Simulation summary

At the LDA level, trigonal GeSb4Se4 (P-3m1) shows a mean atomic volume of 25.6 Å³/atom.
According to PET-OMat-S (machine-learned potential), PbSn (I-4m2) (at 2 GPa) has a mean atomic volume of 29.7 Å³/atom.
According to PET-OMAD-S (machine-learned potential), polar orthorhombic ZrO2 ((001) in-plane biaxial strain of +0.5%) has a mean atomic volume of 11.3 Å³/atom. Experiment gives unstrained ZrO2 (Pca21) a volume of 11.28 Å³/atom (diffraction).
According to WC, hexagonal Ni7Si4 (P-6m2) has a mean atomic volume of 11.3 Å³/atom.
At the PBEsol level, Zr3Si3N8 (R-3m) shows a mean atomic volume of 10.8 Å³/atom.
At the PBEsol+U level, ScBi2FeO6 (R3) shows a mean atomic volume of 13.0 Å³/atom.
At the CHGNet 0.3.0 (machine-learned potential) level, wurtzite SiC ((10-10) in-plane biaxial strain of -1.5%) shows a mean atomic volume of 10.4 Å³/atom. In the lab, unstrained SiC (P63mc) shows a volume of 10.34 Å³/atom (diffraction).
At the PBEsol level, Si (P63/mmc) shows a mean atomic volume of 14.0 Å³/atom. In experiments on Si (Fd-3m), the volume is 20.02 Å³/atom (300 K, diffraction).
According to PBEsol, ScGa2N3 (Cm) has a mean atomic volume of 12.3 Å³/atom.
According to PET-OMAD-S (machine-learned potential), tetragonal Ba3Ge2 (P43212) has a mean atomic volume of 32.9 Å³/atom.
At the r2SCAN level, monoclinic Al4NiPt2Co (Pm) shows a mean atomic volume of 13.2 Å³/atom.
At the PBE+D3(BJ) level, monoclinic GaB5N5P (Cm) shows a mean atomic volume of 12.0 Å³/atom.
According to r2SCAN, tetragonal NbBiSr2O6 (I4/m) has a mean atomic volume of 14.8 Å³/atom.
At the PBEsol level, trigonal Lu2O3 (P-3m1) shows a mean atomic volume of 12.2 Å³/atom. Measurements on Lu2O3 (I213) find a volume of 13.94 Å³/atom (diffraction).
According to PBE, tetragonal perovskite TiBaO3 (-0.5% axial strain in the [100] direction) has a mean atomic volume of 13.4 Å³/atom. As measured, unstrained TiBaO3 (P4mm) has a volume of 12.86 Å³/atom (diffraction).
According to PET-OMat-S (machine-learned potential), Tl2MoO6 (P-31m) has a mean atomic volume of 13.2 Å³/atom.